BaSrZnGe (barium strontium zinc germanide) (Amm2) was studied in HSE06 hybrid DFT (remark: without LO-TO splitting), where its highest zone-center phonon equals 165 cm⁻¹.

Within PET-OMat-S (machine-learned potential), Ti<sub>2</sub>HfC<sub>3</sub> (titanium hafnium carbide) (Immm) (remark: without LO-TO splitting) is found to have a highest zone-center phonon of 651 cm⁻¹.

Within r2SCAN meta-GGA, orthorhombic Ag<sub>3</sub>Sn (+1% biaxial strain in the (001) plane) (remark: without LO-TO splitting) is found to have a highest zone-center phonon of 146 cm⁻¹.

alpha-VIr (Cmmm) (+2.4% uniaxial strain along [010]) was studied in HSE12s (remark: without LO-TO splitting), where its highest zone-center phonon equals 403 cm⁻¹.

intermetallic V<sub>2</sub>Mn<sub>3</sub> (I4/mmm) (on the lattice of V2Ru3) was studied in PET-OMat-S (machine-learned potential) (remark: without LO-TO splitting), where its highest zone-center phonon equals 238 cm⁻¹.

Within r2SCAN+D3(BJ)-ATM, CsTlO<sub>2</sub> (cesium thallium oxide) (R-3m) (remark: without LO-TO splitting) is found to have a highest zone-center phonon of 416 cm⁻¹.

AlGe<sub>2</sub>Sb (I-42d) (-0.8% biaxial strain in the (001) plane) was studied in DFT (PBEsol) (remark: without LO-TO splitting), where its highest zone-center phonon equals 369 cm⁻¹.

Within SevenNet-0 (machine-learned potential), Ag<sub>2</sub>CdSiO<sub>4</sub> (I-42m) (on the lattice of Ag2ZnSiO4) (remark: without LO-TO splitting) is found to have a highest zone-center phonon of 928 cm⁻¹.

Measurements on unstrained GaTe (monoclinic, C2/m) find a highest zone-centre phonon of 283.8 cm⁻¹ (angle-resolved polarized Raman). Within rVV10, monoclinic GaTe (C2/m) (+4.5% uniaxial strain along [010], other dimensions held) (remark: without LO-TO splitting) is found to have a highest zone-center phonon of 253 cm⁻¹.

SnNiSb (tin nickel antimonide) (F-43m) was studied in DFT (PBEsol) (remark: without LO-TO splitting), where its highest zone-center phonon equals 144 cm⁻¹.

intermetallic TiTaWRu (P4mm) was studied in MACE-MPA-0 (machine-learned potential) (remark: without LO-TO splitting), where its highest zone-center phonon equals 275 cm⁻¹.

Within r2SCAN+D3(BJ), Sn3SeS5 (P3m1) (-0.75% biaxial strain in the (0001) plane) (remark: without LO-TO splitting) is found to have a highest zone-center phonon of 362 cm⁻¹.

intermetallic Ta<sub>4</sub>AlW<sub>5</sub> (P4/mmm) (-0.5% biaxial strain in the (001) plane) was studied in DFT (PBEsol) (remark: without LO-TO splitting), where its highest zone-center phonon equals 351 cm⁻¹.

Within r2SCAN meta-GGA, Sr2GeO4 (I4/mmm) (+2% biaxial strain in the (001) plane) (remark: without LO-TO splitting) is found to have a highest zone-center phonon of 588 cm⁻¹.

SrNiTeO<sub>6</sub> (P312) (+3.6% biaxial strain in the (0001) plane) was studied in r2SCAN meta-GGA (remark: without LO-TO splitting), where its highest zone-center phonon equals 679 cm⁻¹.

Within SevenNet-l3i5 (machine-learned potential), BiYF<sub>6</sub> (bismuth yttrium fluoride) (Fm-3m) (remark: without LO-TO splitting) is found to have a highest zone-center phonon of 549 cm⁻¹.

Within r2SCAN meta-GGA, Cu<sub>2</sub>ZnSiS<sub>4</sub> (Pmn2<sub>1</sub>) (+1.5% biaxial strain in the (001) plane, other dimensions held) (remark: without LO-TO splitting) is found to have a highest zone-center phonon of 499 cm⁻¹.

BeHg<sub>4</sub>SSe<sub>4</sub> (R3m) was studied in PET-OMat-S (machine-learned potential) (remark: without LO-TO splitting), where its highest zone-center phonon equals 510 cm⁻¹.

Within DFT (PBEsol), CaCd<sub>2</sub>As<sub>2</sub> (calcium cadmium arsenide) (P-3m1) (remark: without LO-TO splitting) is found to have a highest zone-center phonon of 186 cm⁻¹.

intermetallic MnAu<sub>2</sub>Ga (Fm-3m) was studied in MACE-MPA-0 (machine-learned potential) (remark: without LO-TO splitting), where its highest zone-center phonon equals 152 cm⁻¹.

intermetallic Hf<sub>3</sub>Ni (P4/mmm) was studied in rev-vdW-DF2 (remark: without LO-TO splitting), where its highest zone-center phonon equals 155 cm⁻¹.

Within r2SCAN meta-GGA, intermetallic NbZrMo<sub>4</sub> (F-43m) (remark: without LO-TO splitting) is found to have a highest zone-center phonon of 343 cm⁻¹.

intermetallic ZrAgPdAu (Pmmm) was studied in HSE06 hybrid DFT (remark: without LO-TO splitting), where its highest zone-center phonon equals 168 cm⁻¹.

Within PET-OMAD-S (machine-learned potential), intermetallic Ir<sub>2</sub>Pt (Immm) (remark: without LO-TO splitting) is found to have a highest zone-center phonon of 165 cm⁻¹.

Within B1WC, AgAuI<sub>2</sub> (silver gold iodide) (C2/m) (remark: without LO-TO splitting) is found to have a highest zone-center phonon of 203 cm⁻¹.

Within PET-OMAD-S (machine-learned potential), ZrMoSi<sub>2</sub> (zirconium molybdenum silicide) (Pmm2) (remark: without LO-TO splitting) is found to have a highest zone-center phonon of 414 cm⁻¹.

intermetallic PdNi<sub>2</sub>Ga (P4/mmm) was studied in r2SCAN meta-GGA (remark: without LO-TO splitting), where its highest zone-center phonon equals 265 cm⁻¹.

TaW4 (I4/m) was studied in MACE-MPA-0 (machine-learned potential) (remark: without LO-TO splitting), where its highest zone-center phonon equals 199 cm⁻¹.

C<sub>3</sub>Si<sub>7</sub> (Imm2) was studied in r2SCAN meta-GGA (remark: without LO-TO splitting), where its highest zone-center phonon equals 841 cm⁻¹.

intermetallic Ni<sub>2</sub>Al (Fd-3m) (on the lattice of Ni2In) was studied in DFT (PBEsol) (remark: without LO-TO splitting), where its highest zone-center phonon equals 333 cm⁻¹.

Within DFT (PBEsol), Al2 S1 Se1 Te1 (Cc) (remark: without LO-TO splitting) is found to have a highest zone-center phonon of 455 cm⁻¹.

AsS2 (C2) was studied in rVV10 (remark: without LO-TO splitting), where its highest zone-center phonon equals 458 cm⁻¹.